Simulation summary

Within PBE+SOC, L12 Ag3Mg is found to have an electronic density of states near the Fermi level (within about 0.2 eV) of 0.298 states/eV per atom and a mean carrier speed at the Fermi energy of 11.94 10⁵ m/s. Within rVV10, BiO6Sr2Ta [Pmm2] (lattice parameters set to Ca2BiTaO6 values) is found to have a m_e* of 2.53 m0. CdMgO4Sn2 [P4mm] was studied in SevenNet-l3i5 (machine-learned potential) (remark: doubtful: it includes the strain energy of another functional's geometry), where its ΔH_f equals -1.32 eV/atom. Ba2ScTaO6 [P4/mmm] was studied in DFT (PBEsol) (remark: doubtful), where its orientationally averaged electronic relative permittivity ε_r,∞ equals 5.122 and its directionally averaged long-wavelength refractive index equals 2.263. FeCo2Cu [P4/mmm] was studied in EAM (force field), where its isotropic shear modulus μ (Hill approximation) equals 52.08 GPa, its VRH Young's modulus equals 139.4 GPa, its elastic stiffness coefficient c11 equals 171.4 GPa, its elastic stiffness coefficient c12 equals 131.7 GPa, its elastic stiffness coefficient c13 equals 128.7 GPa and its elastic stiffness coefficient c33 equals 171.1 GPa. Within DFT (PBE), VMoN2 [R-3m] (remark: doubtful) is found to have an electronic density of states near the Fermi level (within about 0.2 eV) of 0.827 states/eV per atom, a mean carrier speed at the Fermi energy of 3.893 10⁵ m/s, an isotropic shear modulus μ (Hill approximation) of 99.56 GPa, a VRH Young's modulus of 270.8 GPa, an elastic stiffness coefficient c11 of 462.9 GPa and an elastic stiffness coefficient c12 of 201.4 GPa. B4Co2FeNi [Pm] was studied in revPBE (remark: doubtful), where its electronic density of states near the Fermi level (within about 0.2 eV) equals 0.230 states/eV per atom. Within DFT-LDA, AlGaPSb [Pmm2] (remark: doubtful: the gap is so narrow that the bands may be inverted) is found to have a harmonic average of the effective mass of holes over crystal directions of 0.159 m0. FeO3V [R3] was studied in DFT (PBEsol), where its electronic density of states near the Fermi level (within about 0.2 eV) equals 0.969 states/eV per atom and its largest on-site spin moment equals 3.494 Bohr magnetons. CdMgO4Zn2 [P3m1] was studied in DFT (PBE), where its calculated minimum vertical band gap equals 0.476 eV. O9Pb3SiTi2 [P4/mmm] was studied in revPBE, where its harmonic average of the effective mass of holes over crystal directions equals 0.462 m0. Within revTPSS, NbNiSi [F-43m] (pressure: 3 GPa) is found to have an electronic density of states near the Fermi level (within about 0.2 eV) of 0.857 states/eV per atom and a mean carrier speed at the Fermi energy of 3.331 10⁵ m/s. Li7Sn2 [Cmmm] (uniaxial [010] strain of +0.5%) was studied in DFT (r2SCAN), where its longest Sn–neighbour distance in the first coordination sphere equals 3.436 Å. Mg2N4SiSn [C2] was studied in DFT (PBE), where its cell parameter a equals 10.14 Å, its lattice constant b equals 4.743 Å, its cell length c equals 9.368 Å, its mass density equals 4.189 g cm⁻³, its avg. NN distance r_NN equals 1.907 Å and its conventional unit cell angle β equals 117.8 degrees. Within DFT (r2SCAN), Li2ZnSnS4 [I-42m] (+1.5% uniaxial strain along [100]) is found to have a volume of 21.2 Å³ per atom. Al3B2N6Y [P3m1] was studied in DFT (PBE), where its volume equals 10.2 Å³ per atom. Within HSE06+D3(BJ), Al3PAs2 [P3m1] is found to have a calculated minimum vertical band gap of 2.863 eV. Within HSE06@PBE, MgO [Fm-3m] (+2.4% biaxial strain parallel to (001)) is found to have a calculated band gap of 6.12 eV. In the lab, unstrained MgO (Fm-3m) shows a band gap of 7.83 eV. Within MACE-MPA-0 (machine-learned potential), AgCuIn2 [Pmm2] is found to have a bulk modulus B_0 of 40 GPa. Within DFT (PBEsol), AlGaInP3 [P3m1] (remark: doubtful) is found to have an ε(0) of 12.5. Within MACE-MPA-0 (machine-learned potential), AsGaInSb [Pmm2] (lattice parameters set to InGaPSb values) is found to have a lowest optical phonon frequency at Γ (imaginary shown as negative) of 45.48 1/cm. Within DFT (PBEsol), B3PAsSb [P3m1] is found to have a lowest optical phonon frequency at Γ (imaginary shown as negative) of 101.4 1/cm, an orientationally averaged electronic relative permittivity ε_r,∞ of 10.36 and a directionally averaged long-wavelength refractive index of 3.218. Within DFT (PBE), CaCr2O5Sr [Pmmm] (remark: not the ground state) is found to have an electronic density of states near the Fermi level (within about 0.2 eV) of 0.655 states/eV per atom, a spin polarization near the Fermi level of 90.23 % and a largest on-site spin moment of 2.104 Bohr magnetons. NNb2Si [P4/mmm] (+1.5% shear, axes [110] and [001]) was studied in DFT (PBE), where its calculated band gap equals 0.00 eV. Within DFT (PBE), ordered Cd0.4Zn0.6O [R3m] (+3% biaxial strain parallel to (10-10)) is found to have a volume of 14.5 Å³ per atom. TaNbCN [P-6m2] (-2% biaxial strain in the (0001) plane) was studied in PET-MAD-S 1.6 (machine-learned potential), where its volume equals 10.9 Å³ per atom. wurtzite CdSe [P63mc] was studied in AM05, where its isotropic shear modulus μ (Hill approximation) equals 15.03 GPa, its VRH Young's modulus equals 40.93 GPa, its elastic stiffness coefficient c11 equals 70.97 GPa, its elastic stiffness coefficient c12 equals 41.58 GPa and its elastic stiffness coefficient c13 equals 34.80 GPa. Experimentally, it has a shear modulus of 15.3 GPa, a Young's modulus of 50 GPa, a C11 of 74.1 GPa (hexagonal, single crystal, constant electric field), a C12 of 45.2 GPa (hexagonal, single crystal, constant electric field) and a C13 of 39.3 GPa (hexagonal, point group 6mm, single crystal). Within DFT-LDA, HfReS2Se2 [P3m1] (remark: doubtful: it includes the strain energy of another functional's geometry) is found to have a ΔH_f of -0.82 eV/atom. BSc3Sn [Pm-3m] (lattice parameters set to Sc3BPb values) was studied in DFT (PBEsol), where its lowest optical phonon frequency at Γ (imaginary shown as negative) equals 122.8 1/cm. Within PBE0, MoSe2Te2W [P3m1] (+1.5% biaxial strain parallel to (0001)) is found to have a calculated minimum vertical band gap of 2.250 eV. ordered Ba0.5Sr0.5Si2 [P2/m] (+1.5% biaxial strain parallel to (010)) was studied in PET-MAD-S 1.6 (machine-learned potential), where its strain energy per atom equals 3.235 meV atom⁻¹ and its average of the two in-plane principal stresses (tension taken as positive) equals 1.392 GPa. Within DFT-LDA, CsCl-type CoFe is found to have a bulk modulus B_0 of 235 GPa. Experimentally, it has a bulk modulus of 188 GPa (300 K).